Calculated properties

According to LDA, Zn2Ge (Fm-3m) has an incompressibility of 78 GPa.
According to PBEsol, In3GaP4 (R3m) ([0001] axis strained uniaxially by +3%) has a mean atomic volume of 24.5 Å³ per atom.
Experiment gives unstrained Ca2SiO4 (Pnma) a volume of 13.81 Å³/atom (diffraction). According to PBEsol, γ-dicalcium silicate (Pnma) (ε_biax = -1.5% in the (001) plane) has a mean atomic volume of 13.4 Å³ per atom.
According to LDA, ZrNiSi2 (Pmn21) (ε_biax = -1.5% in the (010) plane) has a D(E) averaged from about 0.2 eV below to about 0.2 eV above E_F of 0.284 states/eV per atom.
According to PBE, BAlN2 (P3m1) has a density ρ of 3.271 g/cm³, a mean NN distance of 1.649 Å, a lattice parameter a of 2.870 Å, a unit-cell parameter c of 4.682 Å and a ⟨d_NN⟩ (B site, 4-fold coordination) of 1.687 Å.
According to r2SCAN, NbOsO4 (Cmmm) (+1% uniaxial strain along [100]) has a lattice parameter a of 6.896 Å, a length of lattice vector b of 6.890 Å, a density ρ of 8.495 g/cm³, a mean NN distance of 2.011 Å, a minimum first-shell distance around O of 2.011 Å and a d_max from O to its first coordination shell of 2.026 Å.
According to MACE-MPA-0 (machine-learned potential), Ru3Sb (Pmmn) has a lowest zone-centre optic mode frequency (negative when imaginary) of 35.47 cm^-1.
According to MEAM (force field), PtNi3 (C2/m) ([001] axis strained uniaxially by +0.5%) has a strain energy per atom of 0.228 meV atom⁻¹ and a uniaxial normal stress (compression negative) of 1.216 GPa.
At the RPBE level, KMgSb (P4/nmm) (in the KMgBi lattice) shows an incompressibility of 13 GPa.
At the PBEsol level, Cd6SSe2Te3 (P3m1) (remark: doubtful: the gap is so narrow that the bands may be crossed or inverted) shows a calculated band gap E_g of 0.12 eV.
Experimentally, Cu2GeSe3 (Cc) has a = 6.77, b = 11.862, c = 6.771 Å (single crystal, 293 K, single-crystal X-ray diffraction, on the paper's own axes). Experimentally, Cu2GeSe3 (tetragonal) has a density of 5.63 g/cm³ (calculated from X-ray cell). According to PBEsol, copper germanium selenide (Cu2GeSe3) (Cc) has a density ρ of 5.678 g/cm³, a mean NN distance of 2.377 Å, a lattice parameter a of 6.758 Å, a length of lattice vector b of 11.76 Å, a unit-cell parameter c of 6.808 Å and an interaxial angle β in the conventional cell of 109.3 deg.
At the PET-OMat-S (machine-learned potential) level, NbGe2Sb (R3m) (remark: doubtful: it relaxed to a cell whose proportions differ from the given one's by over 8%) shows a lowest zone-centre optic mode frequency (negative when imaginary) of 74.03 cm^-1.
At the rev-vdW-DF2 level, germanium monoxide (GeO) (Cmc21) shows a mean atomic volume of 15.1 Å³ per atom.
According to GFN1-xTB (tight binding), Pb3Se2Te (P-3m1) (ε_biax = -0.75% in the (0001) plane) (remark: without LO-TO splitting) has a top zone-centre optical mode of 189 cm^-1.
According to PBEsol, AlGa (P4/mmm) (at p = 6 GPa) has a Fermi velocity averaged over the Fermi surface of 14.97 10⁵ m/s.
Experimentally, AlMn (phase not stated) has a formation enthalpy of -43.4 kJ/mol. At the RPBE level, AlMn (Pm-3m) (remark: not the ground state) shows a formation energy from the elements of -0.15 eV per atom.